Calculated properties

mBJ gives cubic Ba<sub>3</sub>WO<sub>6</sub> [Fm-3m, cubic] a calculated smallest direct gap of 3.800 eV.
HSE06 hybrid DFT gives Na3LuCl6 [R3] a calculated smallest direct gap of 6.802 eV and a hole mass (harmonic mean over directions) of 1.635 m_e.
revTPSS predicts that trigonal Zr<sub>3</sub>PtS<sub>6</sub>Se<sub>2</sub> [P3m1, trigonal] has a calculated smallest direct gap of 1.069 eV.
evGW0@PBEsol predicts that Be3ZnS2Te2 [P3m1] has a calculated smallest direct gap of 1.952 eV.
HSE06@PBE gives trigonal Zn<sub>4</sub>S<sub>2</sub>SeTe [P3m1, trigonal] (-1% uniaxial strain along [0001]) a calculated smallest direct gap of 1.183 eV.
DD-r²SCANH predicts that trigonal CsPdO<sub>6</sub>Br [P312, trigonal] has a calculated smallest direct gap of 3.876 eV.
HSE12 gives Hg2ZnSTe2 [I-4m2] a calculated smallest direct gap of 0.907 eV.
WC predicts that tetragonal Cu<sub>2</sub>MgGeSe<sub>4</sub> [I-4, tetragonal] has a calculated smallest direct gap of 0.330 eV.
HSE06 hybrid DFT gives CdBr2 [I-42d] a calculated smallest direct gap of 3.860 eV. In the lab, CdBr2 (R-3m) shows a band gap of 4.5 eV.
HSE06+D3 predicts that orthorhombic HfSe<sub>3</sub> [Cmcm, orthorhombic] (+0.5% biaxial strain in the (010) plane) has a calculated smallest direct gap of 1.257 eV, an energy relative to the unstrained cell of 0.463 meV/atom and a mean in-plane stress, positive in tension of 0.673 GPa.
optPBE-vdW gives Pb3GeO8 [P2] (-4.5% biaxial strain in the (001) plane, other dimensions held) (remark: doubtful: the gap is so narrow that the bands may be crossed or inverted) a calculated smallest direct gap of 0.144 eV.
r2SCAN meta-GGA gives monoclinic Mg<sub>2</sub>PbGeO<sub>4</sub> [Cm, monoclinic] a calculated smallest direct gap of 2.019 eV.
r2SCAN meta-GGA gives orthorhombic InS [Pnnm, orthorhombic] (+1.5% uniaxial strain along [100]) a calculated smallest direct gap of 2.154 eV. In experiments on unstrained InS (Pnnm), the smallest direct gap is 2.45 eV (single crystal, 290 K, electroreflectance).
HSE06+D3(BJ) gives monoclinic VNO<sub>2</sub>F<sub>6</sub> [C2/m, monoclinic] a calculated smallest direct gap of 5.065 eV.
DFT-LDA gives rhombohedral Li<sub>7</sub>NbO<sub>6</sub> [R3, rhombohedral] (+1% biaxial strain in the (11-20) plane) a calculated smallest direct gap of 3.979 eV.
HISS gives monoclinic C<sub>10</sub>H<sub>10</sub>Cl<sub>4</sub>N<sub>2</sub>Pt [C2/m, monoclinic] (at 1 GPa) a calculated smallest direct gap of 2.601 eV.